DFT results

TiO2(B) (C2/m) / MACE-MPA-0 (machine-learned potential) / energy of formation -3.2 eV per atom [experiment: TiO2 (P42/mnm): formation enthalpy = -943.9 kJ/mol (298 K, CODATA review of thermochemical data)]
MnP-type GeNi, -0.75% uniaxial strain along [100] / PET-OMat-S (machine-learned potential) / energy relative to the unstrained cell 0.139 meV/atom / uniaxial stress, positive in tension -0.436 GPa
Cd2MgO4Zn (Pm, monoclinic), +1.6% biaxial strain in the (100) plane, other dimensions held / HSE06@PBE / calculated smallest direct gap 1.957 eV
GeMg2N4Si (Pc, monoclinic), +3.6% uniaxial strain along [100] / DFT-PBE / hole mass (harmonic mean over directions) 1.786 m_e
Li2BiSbO6 (R3) / DFT-PBEsol / volume 12 Å³ per atom
Fe2MnPd3 (P4/mmm, tetragonal) / DFT-PBE / volume 14 Å³ per atom
CsCl-type CoGa / DFT-PBE / volume 12 Å³ per atom [experiment: volume = 11.98 Å³/atom (diffraction)]
GeO6SnZn2 (R3, rhombohedral) / rigid-ion Morse (force field) (remark: without LO-TO splitting) / top optical phonon 842 cm⁻¹